Calculated properties

Crystal; Space group; Case; Functional; Result; lab value
YSc₃Al₂N₆; P3m1, No. 156; P3m1 order with 17% unlike pairs; DFT (r2SCAN); "lattice parameter a 3.142 Å; unit-cell edge length c 15.30 Å; density 4.593 g/cm3; mean nearest-neighbour (NN) spacing 2.192 Å"; -
NaCo2BiO6; P4mm; -; PBE+U; "lattice parameter a 5.186 Å; unit-cell edge length c 4.745 Å"; -
H-LaBO₃; P2₁/m, No. 11; -; DFT (PBE); "lattice parameter a 4.189 Å; unit cell dimension b 5.129 Å; unit-cell edge length c 6.428 Å; density 5.009 g/cm3; mean nearest-neighbour (NN) spacing 1.587 Å; conventional unit-cell parameter β 108.4 deg"; a = 6.348, b = 5.084, c = 4.186 Å (diffraction, on the paper's own axes), density 5.06 g/cm³ (high-temperature monoclinic, directly measured density)
RuH₃; R-3c, No. 167; at 4 GPa; DFT (PBE); "lattice parameter a 4.349 Å; unit-cell edge length c 9.054 Å; density 6.992 g/cm3; mean nearest-neighbour (NN) spacing 1.743 Å; minimum first-shell coordination distance d_min of Ru 1.743 Å; largest Ru–ligand distance in the first coordination shell 1.743 Å"; -
ZnNi₃O₄; R-3m, No. 166; +2% biaxial strain in the (0001) plane; DFT (PBEsol); "lattice parameter a 6.008 Å; unit-cell edge length c 7.016 Å; density 6.937 g/cm3; mean nearest-neighbour (NN) spacing 2.092 Å; minimum first-shell coordination distance d_min of Ni 2.092 Å; largest Ni–ligand distance in the first coordination shell 2.092 Å"; -
SrMgS₂; R-3m, No. 166; -; DFT (PBE); "lattice parameter a 3.995 Å; unit-cell edge length c 19.55 Å; density 3.245 g/cm3; mean nearest-neighbour (NN) spacing 2.766 Å"; -
HfGe₂SiO₈; Pmmm, No. 47; -; DFT (PBEsol); "lattice parameter a 2.914 Å; unit cell dimension b 6.381 Å; unit-cell edge length c 6.389 Å; density 6.707 g/cm3; mean nearest-neighbour (NN) spacing 1.875 Å; minimum first-shell coordination distance d_min of O 1.834 Å"; -
ScTaO₄; P2₁, No. 4; -0.5% uniaxial strain along [100]; DFT (PBE); "lattice parameter a 5.033 Å; unit cell dimension b 5.104 Å; unit-cell edge length c 5.280 Å; density 7.198 g/cm3; mean nearest-neighbour (NN) spacing 2.026 Å; minimum first-shell coordination distance d_min of O 1.957 Å"; -
stannite Cu₂ZnSnSe₄; -; +4.5% biaxial strain in the (001) plane; DFT (PBE); "lattice parameter a 6.024 Å; unit-cell edge length c 10.87 Å; density 5.282 g/cm3; mean nearest-neighbour (NN) spacing 2.494 Å; minimum first-shell coordination distance d_min of Zn 2.544 Å; largest Zn–ligand distance in the first coordination shell 2.544 Å"; "unstrained Cu2ZnSnSe4 (stannite, I-42m): density 5.67 g/cm³ (298 K); unstrained Cu2ZnSnSe4 (I-42m): a = 5.692 Å (polycrystal, powder X-ray diffraction)"
Si₄CSn₃; Pm, No. 6; at 2 GPa; DFT (r2SCAN); "lattice parameter a 5.604 Å; unit cell dimension b 3.836 Å; unit-cell edge length c 7.981 Å; density 4.651 g/cm3; mean nearest-neighbour (NN) spacing 2.224 Å; minimum first-shell coordination distance d_min of Si 1.895 Å"; -
Eu₄CoSn₁₂; Im-3m, No. 229; -; PBE+U; lattice parameter a 9.716 Å; -
Rh₂Sn; Pnma, No. 62; -; DFT (r2SCAN); "lattice parameter a 5.553 Å; unit cell dimension b 4.229 Å; unit-cell edge length c 8.064 Å; density 11.38 g/cm3; mean nearest-neighbour (NN) spacing 2.659 Å; minimum first-shell coordination distance d_min of Sn 2.647 Å"; a = 5.52, b = 4.221, c = 8.209 Å (diffraction, on the paper's own axes)
CdInAlO₄; R3m, No. 160; -; DFT (PBEsol); "lattice parameter a 3.321 Å; unit-cell edge length c 27.00 Å; density 6.148 g/cm3; mean nearest-neighbour (NN) spacing 1.997 Å"; -
PbSnS₂; C2/m, No. 12; -; rev-vdW-DF2; "lattice parameter a 13.79 Å; unit cell dimension b 4.161 Å; unit-cell edge length c 7.213 Å; density 6.355 g/cm3; mean nearest-neighbour (NN) spacing 2.919 Å; conventional unit-cell parameter β 100.1 deg"; PbSnS2 (teallite, Pnma): density 6.4 g/cm³
Si₇C₄Ge₃; R3m, No. 160; at 1 GPa; rev-vdW-DF2; "lattice parameter a 3.041 Å; unit-cell edge length c 74.26 Å; density 3.875 g/cm3; mean nearest-neighbour (NN) spacing 2.086 Å; minimum first-shell coordination distance d_min of Si 1.843 Å; largest Si–ligand distance in the first coordination shell 2.735 Å"; -
Ga₂AlPAs₂; C2, No. 5; +0.75% biaxial strain in the (001) plane; DFT (PBEsol); "lattice parameter a 5.637 Å; unit cell dimension b 16.89 Å; unit-cell edge length c 5.553 Å; density 4.361 g/cm3; mean nearest-neighbour (NN) spacing 2.402 Å; minimum first-shell coordination distance d_min of As 2.448 Å"; -
Ag₇Cu₅Sn₃Sb; Pmm2, No. 25; -; DFT (PBE); "lattice parameter a 4.611 Å; unit cell dimension b 5.830 Å; unit-cell edge length c 10.51 Å; density 9.110 g/cm3; mean nearest-neighbour (NN) spacing 2.812 Å; minimum first-shell coordination distance d_min of Ag 2.752 Å"; -
GaAlN2; P3m1; -; DFT (PBE); "lattice parameter a 3.173 Å; unit-cell edge length c 15.41 Å; density 4.625 g/cm3; mean nearest-neighbour (NN) spacing 1.926 Å"; -
Er₃MnCo₅; R-3, No. 148; -; DFT (PBE); "lattice parameter a 7.624 Å; unit-cell edge length c 17.41 Å"; -
In4AlGaSb6; P3m1; -; DFT (PBE); "lattice parameter a 4.604 Å; unit-cell edge length c 44.95 Å; density 5.177 g/cm3; mean nearest-neighbour (NN) spacing 2.783 Å; minimum first-shell coordination distance d_min of Ga 2.702 Å; largest Ga–ligand distance in the first coordination shell 2.771 Å"; -
Pb₃S₂Se; I4/mmm, No. 139; +1% biaxial strain in the (001) plane; DFT (PBEsol); "lattice parameter a 4.267 Å; unit-cell edge length c 17.87 Å; density 7.804 g/cm3; mean nearest-neighbour (NN) spacing 2.946 Å; minimum first-shell coordination distance d_min of Se 3.018 Å; largest Se–ligand distance in the first coordination shell 3.037 Å"; -
PtReSe4; P3m1; at 1.5 GPa; rev-vdW-DF2; "lattice parameter a 3.602 Å; unit-cell edge length c 11.14 Å; density 9.250 g/cm3; mean nearest-neighbour (NN) spacing 2.525 Å; minimum first-shell coordination distance d_min of Re 2.547 Å; largest Re–ligand distance in the first coordination shell 2.549 Å"; -
InGaAl2N4; Pm; +0.75% biaxial strain in the (010) plane; DFT (PBEsol); "lattice parameter a 5.292 Å; unit cell dimension b 3.203 Å; unit-cell edge length c 5.658 Å; density 5.099 g/cm3; mean nearest-neighbour (NN) spacing 1.933 Å; minimum first-shell coordination distance d_min of N 1.872 Å"; -
CsRbSnI₆; F-43m, No. 216; +1.5% uniaxial strain along [111]; DFT (PBEsol); "lattice parameter a 11.54 Å; density 4.742 g/cm3; mean nearest-neighbour (NN) spacing 3.134 Å; minimum first-shell coordination distance d_min of I 2.871 Å; largest I–ligand distance in the first coordination shell 2.871 Å; mean lateral strain ε_lat -0.311 %"; -